Calculated properties

formula & space group & theory & V/N [Å³ per atom] & expt. \\
\hline
Pd$_3$Ta$_4$Se$_{12}$ & C2/m & r2SCAN+rVV10 & 22.2 & - \\
La8RuRh2Ir & P2/m & r2SCAN & 32.9 & - \\
MnNa$_3$K$_3$Cl$_8$ & R$\bar{3}$m & r2SCAN+U+rVV10 & 26.5 & - \\
AuNa$_3$Ge$_4$ & Pmmn & r2SCAN & 23.6 & - \\
Mo$_2$ZnO$_4$ & Fd$\bar{3}$m & r2SCAN+U & 12.0 & - \\
strontium hafnium sulfide & P2$_1$/m & r2SCAN & 24.5 & - \\
Au$_8$PdCr$_2$ & Immm & r2SCAN & 17.5 & - \\
AlCuY$_4$ & C2/c & r2SCAN & 27.3 & - \\
C$_9$H$_4$ClNO$_4$ & P2$_1$/c & r2SCAN+rVV10 & 11.2 & - \\
ZnCu$_2$Ti & Fm$\bar{3}$m & r2SCAN & 13.1 & - \\
In$_{12}$NiSc$_4$ & Im$\bar{3}$m & r2SCAN & 22.1 & - \\
SnCs$_2$I$_5$Br & I4mm & r2SCAN+rVV10 & 42.3 & - \\
Ru$_4$Ti$_3$Sc & Pmmm & r2SCAN & 14.8 & - \\
TiSrTeO$_6$ & P$\bar{3}$1c & r2SCAN & 13.9 & - \\
NpLiBr$_5$ & C2/c & r2SCAN+U & 36.3 & - \\
In$_7$Ag$_5$Ba & Imm2 & r2SCAN & 22.7 & - \\
BiNi$_2$La$_5$ & I4/mcm & r2SCAN & 29.0 & - \\
VNiK$_2$S$_4$ & Fddd & r2SCAN & 24.6 & - \\
Mn$_3$Zr$_2$Si & P6$_3$/mmc & r2SCAN & 16.2 & - \\
CrFeCs$_2$S$_4$ & Fddd & r2SCAN+rVV10 & 29.0 & - \\
Al$_2$Ag$_7$Ca$_3$ & R$\bar{3}$m & r2SCAN & 20.8 & - \\
ReAcRb$_2$N$_4$ & Pmn2$_1$ & r2SCAN & 21.9 & - \\
InBi$_2$CaO$_6$ & R3 & r2SCAN & 14.8 & - \\
TaBaTlSe$_4$ & P2$_1$/m & r2SCAN+rVV10 & 32.3 & - \\
Ga$_2$AuTi & P4/mmm & r2SCAN & 15.9 & - \\
GaRb$_5$As$_2$ & R$\bar{3}$m & r2SCAN+rVV10 & 57.1 & - \\
Cu$_2$La$_2$AsO$_2$S & P4mm & r2SCAN & 17.6 & - \\
GaCo$_8$Fe$_4$Si$_3$ & R$\bar{3}$m & r2SCAN & 11.1 & - \\
Al$_4$IrEuSi$_2$ & P4/mmm & r2SCAN & 18.1 & volume = 18.18 Å³/atom (295 K, diffraction) \\
Zn$_4$Au$_9$Ag$_2$ & P$\bar{3}$m1 & r2SCAN & 17.5 & - \\
HoLiSe$_2$ & R$\bar{3}$m & r2SCAN & 22.9 & - \\
Cd$_2$Ge$_2$As$_3$P & C2 & r2SCAN+rVV10 & 24.2 & - \\